C3H9In (R-3): calculated and measured properties

Volume
- calculated, r2SCAN+rVV10: 11.06 Å³/atom
- expt.: 11.72 Å³/atom (100 K, diffraction)